Calculated properties

- orthorhombic MnFeNi2 (space group Imm2), +1% biaxial strain in the (001) plane: MEAM (force field) mean atomic volume 12 Å³/atom
- monoclinic Zr3SiO8 (space group P2/m), on the lattice of Sn3SiO8: HSE06@PBE theoretical smallest direct gap 4.736 eV
- BaSrPd4Sb4 (space group C2/m): r2SCAN (remark: doubtful: it includes the strain energy of another functional's geometry) formation energy -0.8 eV/atom
- rhombohedral Mg2PCl (space group R3m): PBE+D3(BJ) (remark: doubtful: the gap is so narrow that the bands may be inverted) directionally averaged hole effective mass (harmonic mean) 0.363 m_0
- δ′-Ti2N (space group I41/amd), -1.6% biaxial strain in the (001) plane: PET-MAD-S 1.6 (machine-learned potential) energy relative to the unstrained structure 8.483 meV atom⁻¹, average in-plane stress (σxx + σyy)/2 (tensile > 0) -6.983 GPa
- trigonal Cd3BeS3Se (space group P3m1): PBE directionally averaged hole effective mass (harmonic mean) 0.423 m_0
- rhombohedral Ge2O3H2 (space group R-3), +0.75% shear strain between [11-20] and [1-100]: r²SCAN+D3(BJ) electron effective mass 0.88 m_0
- YFe3Ni4O12 (space group Im-3): PBE+U maximum spin magnetic moment on a single atom 3.670 μB
- hexagonal WPBr (space group P-6m2): MACE-MPA-0 (machine-learned potential) (remark: doubtful: it includes the strain energy of another functional's geometry) formation energy 0.1 eV/atom
- GeBi2Te4, freestanding sheet: PBE0@PBE (remark: doubtful) ionisation energy 5.2 eV
- monoclinic Li2CrO3 (space group Cc): PBEsol average DOS within approximately ±0.4 eV of the Fermi level 0.373 states/eV per atom, spin polarisation of the electronic states near the Fermi level 99.71 %, maximum spin magnetic moment on a single atom 1.986 μB
- graphite (C) (space group P63/mmc), +1% biaxial strain in the (0001) plane: LDA (remark: without LO-TO splitting) highest optical phonon frequency at Γ 1552 cm^-1; vs experimental value: unstrained C (graphite, P63/mmc): highest zone-centre phonon = 1588 cm⁻¹ (E2u intralayer mode, IR active, infrared reflectance)
- cubic RbH (space group Fm-3m), on the lattice of CsH: GW (G₀W₀@PBE) theoretical smallest direct gap 5.272 eV; vs experimental value: unstrained RbH (Fm-3m): band gap = 4.91 eV (powder, optical transmission)
- cubic TiNi2Al (space group Fm-3m): r2SCAN formation energy -0.6 eV/atom
- tetragonal SmOCl (space group P4/nmm): PBEsol average DOS within approximately ±0.2 eV of the Fermi level 2.412 states/eV per atom, spin polarisation of the electronic states near the Fermi level 100 %, maximum spin magnetic moment on a single atom 5.031 μB
- Sn4Se5S3 (space group Cm), +1% uniaxial strain along [100]: PET-OMat-S+D3(BJ) (machine-learned potential) mean atomic volume 25 Å³/atom
- alpha-CTa2: PBEsol average DOS within approximately ±0.2 eV of the Fermi level 0.232 states/eV per atom, Fermi-surface average of vF 4.467 10⁵ m/s, arithmetic mean of the Voigt and Reuss shear moduli 148.3 GPa, polycrystalline Young's modulus (Hill) 376.8 GPa, elastic stiffness coefficient c11 495.2 GPa, elastic stiffness coefficient c12 170.4 GPa
- HfZrS2Se2, freestanding sheet: HSE06@PBE theoretical smallest direct gap 1.594 eV
- cubic Th (space group Im-3m): r2SCAN calculated density 11.92 g/cm3, mean nearest-neighbour (NN) spacing 3.476 Å, cell length a 4.013 Å, shortest distance between thorium and a neighbouring atom 3.476 Å; vs experimental value: density = 11.1 g/cm³ (β, bcc, phase stable at 1360-1750 C, X-ray density), a = 4.11 Å (β, bcc)
- monoclinic V2Co3Cu3 (space group C2/m), -4.5% uniaxial strain along [001]: PET-OMat-S (machine-learned potential) energy relative to the unstrained structure 8.396 meV atom⁻¹, uniaxial stress (tension positive) -4.765 GPa
- orthorhombic WO3 (space group Cmcm), +1.5% shear strain between [001] and [100]: r2SCAN electron effective mass 0.38 m_0; vs experimental value: unstrained WO3 (P21/c): electron mass = 0.9 m_e (298 K, approximate value)
- orthorhombic Hg2ZnTe3 (space group Imm2), -0.75% uniaxial strain along [100]: PBE mean atomic volume 34 Å³/atom
- cubic GeSiO4 (space group F-43m): r2SCAN (remark: doubtful) directionally averaged hole effective mass (harmonic mean) 1.721 m_0
- Hg4TeSe3 (space group P-43m), +1% biaxial strain in the (001) plane: PBEsol energy relative to the unstrained structure 0.527 meV atom⁻¹, average in-plane stress (σxx + σyy)/2 (tensile > 0) 0.326 GPa
- TiFeH2 (space group Cmmm): MACE-MPA-0 (machine-learned potential) mean atomic volume 7 Å³/atom; vs experimental value: TiFeH2 (P2/m): volume = 7.78 Å³/atom (diffraction)
- Li2AgBi (space group F-43m), +1.5% uniaxial strain along [001]: r2SCAN average DOS within approximately ±0.2 eV of the Fermi level 0.021 states/eV per atom, energy relative to the unstrained structure 0.127 meV atom⁻¹, uniaxial stress (tension positive) 0.175 GPa
- monoclinic ZrTi5N6 (space group C2/m), +1.2% uniaxial strain along [010]: r2SCAN theoretical energy band gap 0.0 eV
- monoclinic Sn2Ge2SSe3 (space group Pm), +1.5% biaxial strain in the (001) plane: rVV10 electron effective mass 0.32 m_0
- tetragonal Mo3P (space group I-42m), +1.6% uniaxial strain along [100]: PBEsol unit-cell edge length c 4.782 Å, calculated density 9.248 g/cm3, mean nearest-neighbour (NN) spacing 2.456 Å, smallest first-neighbour distance of molybdenum 2.427 Å, maximum first-shell bond length around molybdenum 3.219 Å, average lateral strain -0.534 %; vs experimental value: unstrained Mo3P (tetragonal alpha-V3S type, I-42m): a = 9.791, c = 4.826 Å (300 K, powder XRD); unstrained Mo3P (α-V3S type, I-42m): density = 9.07 g/cm³ (298 K)
- PbSn2C3 (space group P3m1), -3% uniaxial strain along [0001]: GW (G₀W₀@PBE) theoretical smallest direct gap 0.328 eV
- tetragonal CrTiHfN3 (space group I4mm): SCAN mean atomic volume 10 Å³/atom
- monoclinic HfSnGe4Si2O16 (space group C2/m), +3% shear strain between [001] and [010]: PET-OMAD-S+D3(BJ) (machine-learned potential) energy relative to the unstrained structure 3.504 meV atom⁻¹, shearing stress 3.864 GPa